Computed values

AuIrMn2(001) surface (space group P4/nmm, No. 129), sites: 1; RPA, on RPBE's structures; E_ads(H) from the RPA 0.16 eV; E_ads(O) from the RPA 2.28 eV; RPA adsorption energy of H relative to that of O -2.12 eV
ordered In0.25Ga0.75Te (space group I422, No. 97); DFT (PBEsol); E_f -0.23 eV per atom
AlZn2CuS4 (space group Pc, No. 7); r2SCAN meta-GGA; E_f -0.97 eV per atom
GeAs2Te4 (space group P63mc); rev-vdW-DF2; E_f -0.03 eV per atom
AlBeNaTe3(001) surface (space group C2/c, No. 15); r²SCAN+rVV10; surface energy γ 0.28 J/m^2
Th2La3N4H (space group Immm, No. 71); r2SCAN meta-GGA; E_f -1.42 eV per atom
In5RhTe3O18 (space group C2); r²SCAN+rVV10; magnetic moment 0.00 Bohr magnetons per atom
ScHf8Zr12Nb6N27 (space group Fm-3m); r2SCAN meta-GGA; E_f -1.76 eV per atom
Ni4La3Br (space group R-3m, No. 166); r2SCAN meta-GGA (remark: the magnetic order is undecided); magnetic moment 0.00 Bohr magnetons per atom
Cu2GeO3 (space group Cc, No. 9); r2SCAN meta-GGA; ε_elec from r2SCAN 5.85
Co4YB4 (space group P42/n, No. 86); r2SCAN meta-GGA (remark: the magnetic order is undecided); highest magnetic moment on any atom 0.27 Bohr magnetons; μ0M 0.00 T; unsigned degree of spin polarisation at EF 0.00 %; E(lowest non-FM order) − E(FM) -1 meV per magnetic atom
BaMg5Ge3 (space group Pnma); r²SCANh; magnetic moment 0.00 Bohr magnetons per atom
Pd4P5S3 (space group P21); r2SCAN meta-GGA; magnetic moment 0.00 Bohr magnetons per atom
Cd3SiO5 (space group R3m, No. 160); r2SCAN meta-GGA (remark: no self-trapped carrier was found); electron self-trapping energy 0.00 eV
AgZn2As2O8 (space group P-1, No. 2); r2SCAN meta-GGA; magnetic moment 0.00 Bohr magnetons per atom
ScZr2V3N3 (space group Pmmn); r2SCAN meta-GGA; bulk modulus K 219 GPa
ordered Ga0.5Al0.5Te (space group Cm, No. 8); HSE06 hybrid DFT; calculated bandgap energy 1.90 eV
ScCaBO4 (space group Pnma, No. 62); an estimate of Ce³⁺'s light (PBEsol ΔSCF and a learned potential's force constants); estimated Ce³⁺ Stokes shift 0.37 eV; predicted full width at half maximum of each of the two Ce³⁺ emission sub-bands at room temperature 252 meV
Ra4TiO6 (space group Cmcm); r2SCAN meta-GGA; cell volume per atom 19.1 Å³/atom
CrRb3Se4 (space group Pnma, No. 62); r²SCAN+rVV10; magnetic moment 0.12 Bohr magnetons per atom
Hf2N2Po (space group P-4m2); r2SCAN meta-GGA; E_f -1.48 eV per atom
AuWSbO6 (space group C2/c); r²SCAN+U; bulk modulus K 101 GPa
Bi3LaK4S8 (space group R-3m, No. 166); r²SCAN+rVV10; modulus of rigidity (G) 28 GPa; Young's modulus 70 GPa
Hf6Ra2N9(001) surface (space group P-1, No. 2); r2SCAN meta-GGA; surface energy γ 0.25 J/m^2